{"compound": "Co20Al3B6", "space_group": "Fm-3m", "method": "PBE", "formation energy [eV/atom]": -0.29}
{"compound": "GaAl2N3", "space_group": "P3m1", "method": "GW (G₀W₀@PBE)", "calculated smallest direct gap [eV]": 3.962, "experiment": "GaAl2N3 (alloy, P63mc): band gap 4.87 eV (film, optical transmittance and reflectance)"}
{"compound": "Fe3Ni2", "space_group": "C2/m", "system": "+1.2% biaxial strain in the (100) plane", "method": "PBEsol", "volume [Å³/atom]": 11.0}
{"compound": "ordered PbS0.5Se0.5", "space_group": "P3m1", "method": "PET-OMAD-S (machine-learned potential)", "elastic constant C11 [GPa]": 45.71, "elastic constant C12 [GPa]": 55.68, "elastic constant C13 [GPa]": 6.98, "elastic constant C33 [GPa]": 78.02, "elastic constant C44 [GPa]": 12.67}
{"compound": "Cd2Zn6S7Se", "space_group": "P3m1", "method": "PBEsol+D3", "remark": "doubtful: it includes the strain energy of another functional's geometry", "formation energy [eV/atom]": -0.83}
{"compound": "HfSSe", "space_group": "P3m1", "method": "PBE0", "calculated smallest direct gap [eV]": 3.171}
{"compound": "BiTeCl", "space_group": "P63mc", "system": "uniaxial strain ∥ [0001]: -0.75%", "method": "MACE-MPA-0+D3(BJ) (machine-learned potential)", "volume [Å³/atom]": 32.5}
{"compound": "HfMn3Fe3Ge6", "space_group": "P2", "system": "-1% uniaxial strain along [100]", "method": "PBEsol", "longest distance from Ge to its first shell of neighbours [Å]": 2.733, "mean transverse strain [%]": 0.224}
{"compound": "Mg2CdWTe6", "space_group": "Fm-3m", "method": "PBE", "density of states within about 0.2 eV of the Fermi level [states/eV per atom]": 0.990}
{"compound": "ordered Si0.5Ge0.5", "space_group": "Pmma", "system": "under biaxial strain of -2.4% in the (100) plane", "method": "Tersoff (force field)", "lowest optical phonon at the zone centre (negative if imaginary) [cm⁻¹]": 179.0}
{"compound": "InGaAlAs3", "space_group": "Fdd2", "method": "PET-OMAD-S (machine-learned potential)", "formation energy [eV/atom]": -0.30}
{"compound": "Sr2PbTiO6", "space_group": "P4/mmm", "method": "PBEsol", "volume [Å³/atom]": 13.5}
{"compound": "MoO3", "system": "atomically thin sheet", "method": "r2SCAN", "electron affinity [eV]": 6.69}
{"compound": "cristobalite-type BPO4", "space_group": "I-4", "system": "-3% biaxial strain in the (001) plane, other dimensions held", "method": "PBE", "mean distance to the nearest neighbour [Å]": 1.480, "shortest distance from O to its first shell of neighbours [Å]": 1.468, "longest distance from O to its first shell of neighbours [Å]": 1.540}
{"compound": "ordered ZrSe1.5S0.5", "system": "atomically thin sheet, +1.5% equibiaxial in-plane strain", "method": "PBEsol", "electron effective mass [m_e]": 0.39}
{"compound": "Pb2SnTiO6", "space_group": "R3m", "method": "PBE", "electron effective mass [m_e]": 0.96}